{"compound": "MgHg2Zn3S6", "space_group": "P3m1, #156", "system": "1 GPa", "method": "GW (G₀W₀@HSE06)", "computed smallest direct gap [eV]": 2.197}
{"compound": "RbLuS2", "space_group": "P63/mmc, #194", "method": "DD-RSH-CAM+SOC", "computed smallest direct gap [eV]": 4.889}
{"compound": "NaYIn2Br6", "space_group": "R3, #146", "method": "HSEsol", "computed smallest direct gap [eV]": 4.151}
{"compound": "ordered Ga0.25Al0.75N", "space_group": "P-43m, #215", "method": "evGW0@PBEsol", "computed smallest direct gap [eV]": 4.979, "expt.": "Ga0.25Al0.75N (alloy, wurtzite, P63mc): band gap = 5.25 eV (film, 300 K, deep-UV photoluminescence)"}
{"compound": "KYSSe", "space_group": "R3m, #160", "method": "HISS", "computed smallest direct gap [eV]": 4.217, "hole mass (harmonic mean over directions) [m_e]": 0.540, "shear modulus (Hill average) [GPa]": 28.38, "Young's modulus (Hill average) [GPa]": 69.98, "elastic constant C11 [GPa]": 92.17, "elastic constant C12 [GPa]": 24.63}
{"compound": "Zn3V2O8", "space_group": "P-1, #2", "system": "10 GPa", "method": "GLLB-SC", "computed smallest direct gap [eV]": 3.639, "expt.": "Zn3V2O8 (Cmce) at ambient pressure: band gap = 2.96 eV (powder, UV-vis absorption edge with integrating sphere)"}
{"compound": "CsI3", "space_group": "R-3m, #166", "method": "HISS", "computed smallest direct gap [eV]": 3.277, "expt.": "CsI3 (Pnma): band gap = 1.79 eV (single crystal)"}
{"compound": "ordered BeSe0.25Te0.75", "space_group": "P-4m2, #115", "method": "M06", "computed smallest direct gap [eV]": 3.508}
{"compound": "MgCaO2", "space_group": "R-3m, #166", "system": "-0.8% biaxial strain parallel to (0001)", "method": "r2SCANh", "computed smallest direct gap [eV]": 6.155}
{"compound": "Na2CdPbO4", "space_group": "I-42m", "method": "r2SCAN+rVV10", "computed smallest direct gap [eV]": 1.203}
{"compound": "Mg2CdZnTe4", "space_group": "Cm, #8", "system": "-0.75% [010] uniaxial strain", "method": "DD-RSH-CAM", "computed smallest direct gap [eV]": 2.728}
{"compound": "Cs2KAlCl6", "space_group": "Fm-3m", "method": "DFT-HSE06", "computed smallest direct gap [eV]": 6.044}
{"compound": "KNa2POS3", "space_group": "Cm", "system": "at 0.5 GPa", "method": "vdW-DF-cx", "computed smallest direct gap [eV]": 3.217}
{"compound": "Sr2SeH2", "space_group": "I4/mmm, #139", "method": "DFT-HSE06", "computed smallest direct gap [eV]": 3.222}
{"compound": "Sc5AuS8", "space_group": "F-43m, #216", "system": "in the Sc5AgS8 lattice", "method": "B1WC", "computed smallest direct gap [eV]": 1.916}
{"compound": "Ca2SnGeS4", "space_group": "P2/m", "method": "DFT-HSE06", "computed smallest direct gap [eV]": 1.780}
{"compound": "MgCO3", "space_group": "P321, #150", "system": "+2% [0001] uniaxial strain", "method": "GW (G₀W₀@r2SCAN)", "computed smallest direct gap [eV]": 8.626}
{"compound": "MgGaAlSeSTe2", "space_group": "P1, #1", "system": "+1.5% biaxial strain parallel to (010)", "method": "evGW@r2SCAN", "computed smallest direct gap [eV]": 3.546}
{"compound": "GeSi2", "space_group": "I41/amd, #141", "system": "+2.4% biaxial strain parallel to (001)", "method": "DFT-HSE06", "computed smallest direct gap [eV]": 0.678}
{"compound": "Sr4N2Se", "space_group": "Cmcm, #63", "method": "DFT-HSE06", "computed smallest direct gap [eV]": 1.468}
{"compound": "GaAlAsSb", "space_group": "P3m1", "method": "DFT-PBEsol", "computed smallest direct gap [eV]": 0.257}
{"compound": "CdPb4S2Se3", "space_group": "Imm2", "method": "DFT-r2SCAN", "computed smallest direct gap [eV]": 0.971}
{"compound": "Ba2ZrHfO6", "space_group": "Fm-3m, #225", "method": "DFT-HSE06", "computed smallest direct gap [eV]": 4.917}
{"compound": "CsKLi2Sn2S4", "space_group": "Cm, #8", "method": "DFT-PBEsol", "computed smallest direct gap [eV]": 1.554}